Calculated properties

compound  method  volume [Å³/atom]  measured
zinc blende SiGe  DFT (LDA)  20.6  -
2H-silver  DFT (PBE)  17.9  volume 17.81 Å³/atom (diffraction)